First-principles data

[GGA-PBEsol] CsMg4SbBi2 (P4/mmm) (remark: doubtful): static dielectric constant = 16.8
[PET-OMat-S (machine-learned potential)] rhombohedral LuWN3 (R3c) (remark: without LO-TO splitting): maximum zone-center phonon frequency (no LO-TO splitting) = 932 cm-1
[r2SCAN+D3(BJ)-ATM] monoclinic ordered YAgSe0.75S0.25Te (Pm), [001]–[010] shear strain: +5.4%: electron effective mass m* = 0.56 m0
[B1WC] rhombohedral Lu2CCl2 (R-3m), at 1 gigapascals: computed smallest valence-to-conduction band gap at the same k-point = 1.962 eV
[GGA-PBEsol] monoclinic MgLi2SiS2Se2 (C2) (remark: without LO-TO splitting): maximum zone-center phonon frequency (no LO-TO splitting) = 509 cm-1
[HSE06+BSE] triclinic C2H6N10O2 (P-1), (001)-plane biaxial strain: +2%: lowest direct exciton binding energy = 1.756 eV, E_opt (first bright exciton) = 3.387 eV, refractive index at 589 nm including excitonic effects = 1.878
[PET-MAD-S 1.6 (machine-learned potential)] TlNaCdS2 (P2/c) (remark: without LO-TO splitting): maximum zone-center phonon frequency (no LO-TO splitting) = 324 cm-1
[mBJ] rhombohedral ordered Mg0.25Zn0.75S0.25Te0.75 (R3m): computed band gap = 1.91 eV
[GGA-PBEsol] Mn2SnSe4 (I-42m): lowest Γ-point phonon frequency excluding acoustic modes (imaginary reported as negative) = 44.01 cm-1
[r²SCAN] monoclinic MnFe3Co2 (Pm): formation enthalpy = -0.08 eV/atom
[r²SCAN] orthorhombic Pd5Ni4 (Immm), +2% uniaxial strain parallel to [100]: atomic volume = 13.4 A^3/atom
[DFT-LDA] monoclinic C6H8N2O2 (P2_1/c), at 8 gigapascals: atomic volume = 6.4 A^3/atom; vs lab value: C6H8N2O2 (P21/c) at ambient pressure: volume 9.13 Å³/atom (100 K, diffraction)
[r²SCAN] Sc3InAlN5 (R3m), at 6 GPa: computed smallest valence-to-conduction band gap at the same k-point = 2.030 eV
[GGA-PBEsol] monoclinic ordered AlSb0.6As0.4 (C2): atomic volume = 26.6 A^3/atom
[MACE-MPA-0 (machine-learned potential)] trigonal Ti3IrCo2 (P-3m1), +3% uniaxial strain parallel to [1-100]: atomic volume = 14.1 A^3/atom
[GW (G0W0@HSE06)] HfSn2PtS8 (P3m1), +3.6% biaxial strain in the (0001) plane, other dimensions held: computed smallest valence-to-conduction band gap at the same k-point = 2.346 eV, median of the energy distribution of optical transitions = 5.594 eV
[r²SCAN] Pt3AgZn2 (P4/mmm): unit-cell parameter a = 2.854 Å, unit cell dimension c = 10.96 Å, density ρ = 15.33 g/cc, mean nearest-neighbour distance = 2.670 Å
[r²SCAN] monoclinic Pb2YNbO6 (C2/m): harmonic mean of the directional hole effective masses = 0.806 m0, median of the energy distribution of optical transitions = 6.275 eV
[HISS+SOC] monoclinic ordered ZnHf0.5Zr0.5N2 (P2/m) (remark: doubtful): harmonic mean of the directional hole effective masses = 0.557 m0
[optB88-vdW] trigonal MoW2Se3Te3 (P3m1): electronic density of states near the Fermi level (within about 0.2 eV) = 0.382 states/eV per atom
[MS2] rhombohedral lanthanum cobalt oxide, (0001)-plane biaxial strain: +0.5%: computed band gap = 1.02 eV; vs lab value: unstrained LaCoO3 (R-3c): band gap 0.3 eV
[r²SCAN] monoclinic ordered Ga0.5Al0.5N (Cm): harmonic mean of the directional hole effective masses = 0.649 m0
[r²SCAN] A15 V3Pt (Pm-3n), at 6 GPa: electronic density of states near the Fermi level (within about 0.2 eV) = 1.343 states/eV per atom
[r2SCAN+rVV10] monoclinic CaGeCl4 (C2/m), with the lattice vectors of CaSnCl4: mean nearest-neighbour distance = 2.728 Å, mean Ge-site bond distance (CN = 6) = 2.726 Å
[r2SCAN+D3(BJ)] trigonal H2Cd2O3 (P-3m1): formation enthalpy = -1.16 eV/atom
[HSE12s] trigonal Fe2Co (P-3m1): electronic density of states near the Fermi level (within about 0.2 eV) = 0.405 states/eV per atom, spin polarisation in the vicinity of the Fermi level = -52.23 %, maximum local spin moment = 3.184 μ_B
[r²SCAN] YRu2BP (Cmcm): formation enthalpy = -0.82 eV/atom
[GGA-PBEsol] MnAu4Mg3 (I4/mmm), +1.5% biaxial strain in the (001) plane: εzz (z normal to the (001) plane) = -2.105 %
[HSE] Fe13Ge3 (Pm-3m), +3% uniaxial strain along [111], other dimensions held: computed band gap = 0.00 eV
[GGA-PBEsol] monoclinic Sn2CuIn2 (C2/m): mean Sn-site bond distance (CN = 12) = 3.504 Å
[DFT-LDA] hexagonal SrAl2 (P6/mmm): formation enthalpy = -0.23 eV/atom
[HSE] orthorhombic ordered Ga0.8Al0.2As0.2P0.8 (Imm2): unit-cell parameter a = 3.892 Å, lattice parameter b = 3.893 Å, unit cell dimension c = 27.49 Å, density ρ = 4.024 g/cc, mean nearest-neighbour distance = 2.377 Å, shortest Ga–neighbor distance in the first coordination shell = 2.371 Å